We ran r2SCAN meta-GGA on Hf substituting for Zr (site 2 of 2) in Zr4TiN5 (R-3m) (25% Hf) and found that its mean density of states in a window of roughly ±0.4 eV centred on E_F is 0.343 states/eV per atom.
We ran SG4 on silicon on the niobium site in NbB2 (P-3m1, No. 164) (1-in-18 replacement) and found that its mean density of states in a window of roughly ±0.4 eV centred on E_F is 0.335 states/eV per atom.
We ran r2SCAN meta-GGA on antimony on the arsenic site (4-fold site) in Co6BaAs4 (I4/mmm, No. 139) (1-in-16 replacement) and found that its mean density of states in a window of roughly ±0.4 eV centred on E_F is 0.632 states/eV per atom.
We ran r2SCAN+rVV10 on AlB2-type MnB2 (remark: not the ground state) and found that its mean density of states in a window of roughly ±0.4 eV centred on E_F is 0.409 states/eV per atom, its spin polarization around the Fermi energy is 36.82 % and its highest spin magnetic moment among all atomic sites is 2.826 Bohr magnetons. Experiment gives it an ordered moment of 2.6 μB (powder, for Mn, neutron diffraction).
We ran DFT (PBEsol) on a neutral indium vacancy defect in InCu6Si (Pmm2, No. 25) (supercell size: 32 atoms) and found that its mean density of states in a window of roughly ±0.4 eV centred on E_F is 0.318 states/eV per atom.
When RhPd3As8 (R-3) is calculated with DFT (PBEsol), the mean density of states in a window of roughly ±0.4 eV centred on E_F is 0.327 states/eV per atom, the G_H is 47.03 GPa, the VRH Young's modulus is 126.5 GPa, the c11 is 195.3 GPa, the c12 is 102.4 GPa and the c13 is 110.9 GPa.
We ran r2SCAN+D3(BJ)-ATM on beryllium on the aluminum site in A15 AlV3 (1-in-8 replacement) and found that its mean density of states in a window of roughly ±0.4 eV centred on E_F is 1.367 states/eV per atom.
When tungsten on the molybdenum site (site 1 of 2) in Mo2TaZrS8 (Pmm2, No. 25) (1-in-4 replacement) is calculated with GFN1-xTB (tight binding) (remark: doubtful: it relaxed to a cell whose proportions differ from the given one's by over 8%), the mean density of states in a window of roughly ±0.4 eV centred on E_F is 0.585 states/eV per atom.
When La substituting for Y in Y2FePt3Si4 (C222) (1 in 6) is calculated with DFT (PBEsol), the mean density of states in a window of roughly ±0.4 eV centred on E_F is 0.466 states/eV per atom.
When Sn3ZrSe8 (P2/m, No. 10) is calculated with rVV10, the mean density of states in a window of roughly ±0.4 eV centred on E_F is 0.349 states/eV per atom.
When Ni3PtPdCo3 (Fmmm, No. 69) is calculated with OFR2, the mean density of states in a window of roughly ±0.4 eV centred on E_F is 1.107 states/eV per atom, the spin polarization around the Fermi energy is -68.22 % and the highest spin magnetic moment among all atomic sites is 1.908 Bohr magnetons.
We ran DFT (PBEsol) on Al8RuOs2Fe (Pm, No. 6) and found that its mean density of states in a window of roughly ±0.4 eV centred on E_F is 0.362 states/eV per atom, its spin polarization around the Fermi energy is 14.78 %, its highest spin magnetic moment among all atomic sites is 0.647 Bohr magnetons and its OsRuAl4–FeOsAl4 mixing energy (Pmc21 endmembers as reference) is -0.823 meV per atom.
We ran HSE06 hybrid DFT on a neutral indium vacancy defect in InAu (P2_1/m, No. 11) (supercell size: 24 atoms) and found that its mean density of states in a window of roughly ±0.4 eV centred on E_F is 0.291 states/eV per atom.
When manganese on the molybdenum site in Mo2Ta (I4/mmm, No. 139) (1-in-18 replacement) is calculated with HSE06 hybrid DFT, the mean density of states in a window of roughly ±0.4 eV centred on E_F is 0.347 states/eV per atom.
When manganese on the nickel site in L12 FeNi3 (1-in-24 replacement) is calculated with r2SCAN+rVV10, the mean density of states in a window of roughly ±0.4 eV centred on E_F is 0.615 states/eV per atom, the spin polarization around the Fermi energy is -56.85 %, the total magnetization of the cell is 45.03 Bohr magnetons and the highest spin magnetic moment among all atomic sites is 3.547 Bohr magnetons.
When L12 Ag3Au is calculated with WC, the mean density of states in a window of roughly ±0.4 eV centred on E_F is 0.276 states/eV per atom.
When beryllium on the silicon site in Hf5Si3 (P6_3/mcm, No. 193) (1-in-12 replacement) is calculated with DFT (PBEsol), the mean density of states in a window of roughly ±0.4 eV centred on E_F is 0.481 states/eV per atom.
When zinc on the aluminum site in AlPd2La5 (Fmmm, No. 69) (1-in-4 replacement) is calculated with HSE12s, the mean density of states in a window of roughly ±0.4 eV centred on E_F is 0.965 states/eV per atom.
We ran HSE06 hybrid DFT on lithium on the zinc site (site 2 of 3) in ordered CaZn2Ga1.5Al0.5 (P-4m2, No. 115) (1-in-16 replacement) and found that its mean density of states in a window of roughly ±0.4 eV centred on E_F is 0.302 states/eV per atom.
When Sb substituting for Sn (next to 3 Ge and 1 Sn) in Sn3Ge3Si2 (Pm) (1 in 12) is calculated with SG4 (remark: doubtful), the mean density of states in a window of roughly ±0.4 eV centred on E_F is 0.161 states/eV per atom.
We ran vdW-DF on a neutral Rh vacancy (next to 11 Pt and 1 Rh) in Rh3Pt13 (Amm2) (32-atom cell) and found that its mean density of states in a window of roughly ±0.4 eV centred on E_F is 1.556 states/eV per atom.
We ran r2SCAN+rVV10 on Al2Ru3Cr (Cmmm, No. 65) and found that its mean density of states in a window of roughly ±0.4 eV centred on E_F is 0.630 states/eV per atom, its spin polarization around the Fermi energy is 45.85 % and its highest spin magnetic moment among all atomic sites is 1.710 Bohr magnetons.
When a neutral sulfur vacancy defect (next to 2 Mo and 1 W) in Mo2TiWS8 (Pmm2, No. 25) (supercell size: 24 atoms) is calculated with r2SCAN+D3(BJ), the mean density of states in a window of roughly ±0.4 eV centred on E_F is 0.335 states/eV per atom.
We ran SOGGA on Bi substituting for Mo in MoVS2Se2 (P-6m2) (1 in 4) and found that its mean density of states in a window of roughly ±0.4 eV centred on E_F is 0.628 states/eV per atom, its spin polarization around the Fermi energy is -15.72 %, its total magnetization of the cell is 2.835 Bohr magnetons and its highest spin magnetic moment among all atomic sites is 0.705 Bohr magnetons.
We ran OFR2 on a neutral platinum-on-ruthenium antisite in Pt5RuTi2 (Pbam, No. 55) (supercell size: 32 atoms) and found that its mean density of states in a window of roughly ±0.4 eV centred on E_F is 0.496 states/eV per atom.
We ran DFT-LDA on WC-type MoN (P-6m2, No. 187) and found that its mean density of states in a window of roughly ±0.4 eV centred on E_F is 0.550 states/eV per atom.
We ran optB86b-vdW on Cu4Co3 (R3m, No. 160) and found that its mean density of states in a window of roughly ±0.4 eV centred on E_F is 0.750 states/eV per atom, its spin polarization around the Fermi energy is -52.39 % and its highest spin magnetic moment among all atomic sites is 1.568 Bohr magnetons.
When Fe substituting for Co in ScCoSn4 (Fmmm) (1 in 4) is calculated with HSE06 hybrid DFT (remark: doubtful: the cells may be in different spin or electronic states, so their differences needn't come from the stated change), the mean density of states in a window of roughly ±0.4 eV centred on E_F is 0.395 states/eV per atom.
We ran r2SCAN+D3(BJ) on copper on the gold site (next to 4 Ag and 8 Au) in Ag4Au5 (I4/mmm, No. 139) (1-in-15 replacement) and found that its mean density of states in a window of roughly ±0.4 eV centred on E_F is 0.266 states/eV per atom.
We ran r2SCAN meta-GGA on a neutral Nb interstitial in NbTi2Si2C5 (P3m1) (30-atom cell) (remark: doubtful: the cells may differ in a second way, such as a distortion that only some of them made, so their differences needn't come from the stated change) and found that its mean density of states in a window of roughly ±0.4 eV centred on E_F is 0.161 states/eV per atom.
When As substituting for Ge (next to 2 Ge and 2 Si) in Sn3Ge4Si5 (Pm) (1 in 8) is calculated with r2SCAN+SOC, the mean density of states in a window of roughly ±0.4 eV centred on E_F is 0.131 states/eV per atom.
When Ru5PtAg4Cu4 (P-1) is calculated with r2SCAN meta-GGA, the mean density of states in a window of roughly ±0.4 eV centred on E_F is 0.843 states/eV per atom, the G_H is 68.87 GPa, the VRH Young's modulus is 182.3 GPa, the highest Gamma-point phonon wavenumber of the calculated cell is 266.3 cm^-1, the Pt3Ag2Cu2–Ru3Ag2Cu2 mixing energy (C2/m endmembers as reference) is 12.27 meV per atom and the ν (Hill average) is 0.324.